Crystal	Symmetry	Case	Functional	Remark	Result	observed
NaBeAs(11-20) slab	P6_3/mmc	t_film = 5.7 Å	BLYP	-	valence band maximum below the vacuum level 4.26 eV	-
Ru2PtNi(110) slab	Pmmm	t_film = 6.5 Å	r2SCAN meta-GGA	-	nearest-neighbor distance averaged over all atoms 2.516 Å; slab thickness between the outermost nuclei 4.344 Å; shortest interatomic distance d_min 2.429 Å	-
Ga2TeSe	P-3m1	sheet, 2 layers	r²SCAN+D3(BJ)	-	computed Eg^dir 1.582 eV	GaTe0.5Se0.5 (alloy, monoclinic, C2/m): band gap 1.8 eV (nanostructure, photoluminescence)
In2AlP3	P3m1	Hg substituting for In (site 2 of 2), x_Hg = 12.5%	DFT (PBE)	doubtful: the moment doesn't fit the electron count, so bands are partly filled on this k-mesh	total magnetic moment per cell 0.500 Bohr magnetons; highest spin moment of any atom 0.055 Bohr magnetons	-
InGaSSe	P-6m2	neutral S vacancy, 32-atom supercell, elemental reference states	DFT-LDA	doubtful: it includes the strain energy of another functional's geometry	E_form 3.41 eV	-
InAl3O6	Cm	-	DFT (PBEsol)	-	average distance d_avg from Al to the 4 nearest atoms 1.833 Å	-
TiS	P-6m2	-	BLYP	doubtful	electronic density of states near the Fermi level (within about 0.2 eV) 0.234 states/eV per atom	-
palladosilicide (dipalladium silicide)	-	Bi substituting for Si (site 2 of 2), x_Bi = 11.1%	DFT (PBE)	-	electronic density of states near the Fermi level (within about 0.4 eV) 0.184 states/eV per atom	-
Cu2Al3	C2/m	-	PBE+D3(BJ)	-	computed bandgap 0.00 eV	-
IrO2	P42/mnm	Fe substituting for Ir, 1 in 8	DFT (PBE)	-	spin polarization around the Fermi energy -2.15 %	-
Ge2SiC	Pmn2_1	-	optB86b-vdW	doubtful: it includes the strain energy of another functional's geometry	E_form 0.23 eV per atom	-
MgZnSe2(11-20) slab	R3m	t_film = 4.1 Å	DFT (PBEsol)	-	valence band maximum below the vacuum level 6.11 eV	-